DFT results

Q: What does r²SCAN give for monoclinic Co2Ti3O8 [C2/m, no. 12]?
A: The theoretical band gap is 0.6 eV.

Q: What does PBEsol+DMFT give for trigonal FeNiSe [P-3m1, no. 164]?
A: The theoretical band gap is 0.0 eV.

Task: estimate the r2SCAN+rVV10 result for hexagonal InSnSb [P63mc, no. 186].
Answer: density of states within about 0.2 eV of the Fermi level 0.381 states/eV per atom

Task: estimate the SevenNet-0 (machine-learned potential) result for tetragonal ordered Cd0.25Hg0.75Te [I-42m, no. 121].
Answer: bulk modulus 33 GPa

Task: estimate the optB88-vdW result for monoclinic C6H6IP [P21/m, no. 11] (-2.4% [010] uniaxial strain).
Answer: theoretical smallest direct gap 2.640 eV

Task: estimate the MACE-MPA-0 (machine-learned potential) result for monoclinic AuCrTe2 [Cm, no. 8] (remark: not the ground state).
Answer: energy of formation -0.1 eV/atom

Task: estimate the GGA-PBEsol result for orthorhombic Ag3TeSe4 [Cmmm, no. 65] (+1% [001] uniaxial strain).
Answer: volume 21 Å³/atom

Q: What does PET-OMAD-S (machine-learned potential) give for tetragonal LaAu4Al3 [P4/mmm, no. 123] (keeping the LaAu4Ga3 lattice)?
A: The elastic constant C44 is 22.52 GPa, the Poisson's ratio (Hill average) is 0.382, the longitudinal speed of sound in a polycrystal is 3.522 km/s, the transverse speed of sound in a polycrystal is 1.540 km/s and the elastic Debye temperature is 192.0 K.

Task: estimate the GGA-PBEsol result for orthorhombic Na2FeSnS4 [Fmm2, no. 42] (keeping the Ag2FeSnS4 lattice).
Answer: net moment 0.0 μB/atom

Q: What does r²SCAN give for orthorhombic VMoCu14 [Imm2, no. 44] (keeping the VMoNi14 lattice)?
A: The density of states within about 0.4 eV of the Fermi level is 0.481 states/eV per atom, the spin polarisation near the Fermi level is 6.79 % and the largest spin moment on one atom is 1.705 μB.

Q: What does GGA-PBEsol give for MoP [P-6m2]?
A: The volume is 14 Å³/atom.
Experimentally, it has a volume of 14.35 Å³/atom (diffraction).

Task: estimate the SOGGA result for rhombohedral Sr2La2CoW2O12 [R-3m, no. 166].
Answer: theoretical band gap 0.0 eV

Q: What does HSE give for orthorhombic Mo2VReTe8 [Imm2, no. 44] (+1% biaxial strain parallel to (010))?
A: The theoretical smallest direct gap is 1.060 eV.

Task: estimate the r²SCAN result for monoclinic BeZnSe2 [Cm, no. 8].
Answer: energy relative to the Cm order 22.39 meV/atom

Task: estimate the HISS result for Mn3Si [Pm-3n] (at 6 GPa).
Answer: net moment 3.0 μB/atom

Q: What does r²SCAN give for tetragonal TiZr2Cu [P4mm, no. 99] (keeping the TiMo2Cu lattice)?
A: The mean distance to the nearest neighbour is 2.633 Å and the mean distance from the Zr site to its 14 nearest neighbours is 2.896 Å.

Task: estimate the r²SCAN result for Ta2Co2AlAs [Pmn21].
Answer: energy relative to the I-42d order 12.31 meV/atom

Task: estimate the GGA-PBEsol result for tetragonal HfVSb [I4/mmm, no. 139].
Answer: bulk modulus 136 GPa

Task: estimate the HSE result for Pb2SeS3 [Pma2].
Answer: energy relative to the Fmm2 order -0.551 meV/atom

Q: What does TASK give for rhombohedral Zn2SnGeO6 [R3, no. 146]?
A: The theoretical smallest direct gap is 2.892 eV.

Task: estimate the GGA-PBEsol result for MgRuCo2C [P4/mmm] (-3% biaxial strain in the (001) plane).
Answer: lattice constant a 3.662 Å, lattice constant c 4.023 Å, density 7.859 g/cm³, mean distance to the nearest neighbour 2.019 Å, shortest distance from Ru to its first shell of neighbours 2.011 Å and longest distance from Ru to its first shell of neighbours 2.011 Å

Q: What does r²SCAN give for monoclinic AlTaNb2W4 [C2/m, no. 12]?
A: The mean distance from the Al site to its 8 nearest neighbours is 2.794 Å.

Task: estimate the r²SCAN result for monoclinic Ca2Sn4Se3S3 [P2/m, no. 10].
Answer: transverse speed of sound in a polycrystal 2.595 km/s and elastic Debye temperature 290.1 K

Q: What does r²SCAN give for tetragonal Ir2RhCo4Ni [P4/mmm, no. 123]?
A: The density of states within about 0.2 eV of the Fermi level is 0.842 states/eV per atom, the spin polarisation near the Fermi level is -48.34 % and the largest spin moment on one atom is 2.166 μB.

Task: estimate the GGA-PBEsol result for orthorhombic BeCu2PbSe4 [Aem2, no. 39].
Answer: energy of formation -0.3 eV/atom

Q: What does r2SCAN+rVV10 give for orthorhombic Ti4PtNiAl6 [Imm2, no. 44] (+1% biaxial strain parallel to (001))?
A: The density of states within about 0.4 eV of the Fermi level is 0.664 states/eV per atom, the energy relative to the unstrained cell is 2.259 meV/atom and the mean in-plane stress, positive in tension is 2.241 GPa.

Q: What does LDA give for tetragonal Hf4MnFe3 [P4/mmm, no. 123] (at a pressure of 2 GPa)?
A: The theoretical band gap is 0.0 eV.

Task: estimate the r²SCAN result for rhombohedral ordered Hg0.2Zn0.8Te [R3m, no. 160] (-1% [0001] uniaxial strain).
Answer: mean electron mass 0.08 m_e

Q: What does LDA give for KLaNb2O6 [I-42m]?
A: The density of states within about 0.2 eV of the Fermi level is 0.267 states/eV per atom.

Task: estimate the CHGNet 0.3.0 (machine-learned potential) result for cubic Mo4MnGaSe8 [F-43m, no. 216] (-3% biaxial strain parallel to (111)).
Answer: volume 20 Å³/atom

Task: estimate the HSE06+D3(BJ) result for monoclinic C6H6N2OSe2 [P21, no. 4] (remark: doubtful: it includes the strain energy of another functional's geometry).
Answer: energy of formation 0.0 eV/atom

Q: What does LAK give for hexagonal Ta2Nb2VN5 [P-6m2, no. 187]?
A: The density of states within about 0.2 eV of the Fermi level is 0.042 states/eV per atom.